compound	space group	case	experiment	functional	volume [Å³ per atom]
triclinic LiOH·2H2O	P1	-	-	r2SCAN+D4	7.0
LaBiO2Cl2	Pmma	-	-	r2SCANh	19.3
triclinic CsMgTaO4	P-1	-	-	r2SCAN	16.5
Sc3In	Pm-3m	-	Sc3In (P63/mmc): volume = 23.13 Å³/atom (diffraction)	r2SCAN	23.2
orthorhombic LaH(CN2)	Cmcm	-	-	r2SCAN+rVV10	13.1
monoclinic As2Se3	C2/m	-	volume = 23.13 Å³/atom (diffraction)	r2SCAN+D4	24.4
orthorhombic CeCrFeB6	Imm2	no spin	-	r2SCAN	9.0
K2NiBr6	C2/m	-	-	r2SCAN+rVV10	32.4
cubic GaBr	Fm-3m	-	-	r2SCAN+rVV10	29.7
KCaF3	Pnma	-	-	r2SCAN+rVV10	16.3
tetragonal Cs2CrP2	P42/m	-	-	r2SCAN+rVV10	32.9
stannite CuZn2InS4	I-42m	-	-	HSE06	20.7
rhombohedral RbVF6	R-3m	-	-	r2SCAN+rVV10	14.9
monoclinic Na2FeTeO6	C2	-	-	r2SCAN+U	12.3
antiperovskite FeCo3N	-	-	-	r2SCAN	10.3
Co3Mn7O16	Pm	-	-	r2SCAN+U	10.2